DFT results

dicobalt boride in No. 140 by HSE06 => density of states within about 0.4 eV of the Fermi energy 0.236 states/eV per atom, spin polarization near the Fermi level -23.77 %, largest on-site spin moment 1.673 μ_B; vs measured: ordered moment 0.8 μB (tetragonal CuAl2-type, for Co)
Y4ZnAl3 in No. 123, Hf substituting for Y (next to 4 Al and 4 Zn), dopant: Hf, 25% by r2SCAN => density of states within about 0.4 eV of the Fermi energy 0.498 states/eV per atom